We ran SevenNet-l3i5 (machine-learned potential) on Cd3In (space group Pm-3m) (+2.4% biaxial strain in the (001) plane, other dimensions held) and found that its total energy per atom referenced to zero strain is 5.534 meV per atom and its average in-plane normal stress (+ tensile, − compressive) is 1.421 GPa.
When URhGa5 (space group P4/mmm) (uniaxial strain ε = +0.8% along [100]) is calculated with r²SCAN, the lowest zone-center optical phonon frequency (negative if imaginary) is 98.20 cm⁻¹.
When AgAlSe2 (space group P42/m) is calculated with GGA-PBEsol, the atomic volume is 28 Å^3/atom. In the lab, AgAlSe2 (I-42d) shows a volume of 23.83 Å³/atom (diffraction).
We ran r²SCAN on Cu2SnBi (space group P3m1) and found that its heat of formation is 0.1 eV atom⁻¹.
We ran PET-OMat-S (machine-learned potential) on Ti2MnNi2CoAl2 (space group P-4m2) and found that its lowest zone-center optical phonon frequency (negative if imaginary) is 150.3 cm⁻¹.
We ran PET-OMat-S (machine-learned potential) on Cr3Mn (space group Cmcm) and found that its G_VRH is 108.7 GPa, its Young's modulus (Voigt–Reuss–Hill average) is 272.9 GPa, its ν_H is 0.255, its isotropic aggregate V_P is 6.564 km/s, its polycrystalline transverse sound velocity is 3.763 km/s and its Debye characteristic temperature from elastic data is 552.9 K.
We ran PET-OMat-S (machine-learned potential) on Ti5Pt4Au (space group P4/mmm) and found that its G_VRH is 75.39 GPa, its Young's modulus (Voigt–Reuss–Hill average) is 197.3 GPa, its single-crystal elastic constant C11 is 267.6 GPa, its single-crystal elastic constant C12 is 106.6 GPa, its single-crystal elastic constant C13 is 128.8 GPa and its single-crystal elastic constant C33 is 289.3 GPa.
When Sc2PSe (space group Pmmn) (under biaxial strain of -0.75% in the (001) plane) is calculated with GGA-PBEsol, the calculated energy band gap is 0.0 eV.
We ran PET-MAD-S 1.6 (machine-learned potential) on ZnGa2SnO6 (space group R3) (uniaxial strain ε = +1% along [11-20]) and found that its total energy per atom referenced to zero strain is 0.766 meV per atom and its uniaxial tensile stress (negative in compression) is 2.382 GPa.
We ran MACE-MPA-0 (machine-learned potential) on Fe5Co5PtNi (space group Imm2) and found that its atomic volume is 12 Å^3/atom.
When Pb3SeTe2 (space group Cmmm) (8 GPa) is calculated with PET-OMat-S (machine-learned potential), the atomic volume is 26 Å^3/atom.
When MgHf2N (space group C2/m) is calculated with GGA-PBEsol (remark: doubtful: it relaxed to a cell whose proportions differ from the given one's by over 8%), the heat of formation is -1.0 eV atom⁻¹.
We ran GGA-PBEsol on Y4CoNi3Ga8 (space group Cm) and found that its heat of formation is -0.7 eV atom⁻¹.
We ran GGA-PBEsol on PbHg4S5 (space group I4/mmm) and found that its electronic DOS in a window of about ±0.2 eV centered on the Fermi energy is 0.321 states/eV per atom.
We ran r²SCAN+rVV10 on cubic CaVO3 and found that its electronic DOS in a window of about ±0.2 eV centered on the Fermi energy is 0.299 states/eV per atom, its spin polarization ratio near the Fermi energy is 73.65 % and its maximum local spin moment is 0.829 μB.
We ran GGA-PBEsol on ordered ScVSi0.5Ge0.5 (space group I4mm) and found that its electronic DOS in a window of about ±0.2 eV centered on the Fermi energy is 1.142 states/eV per atom.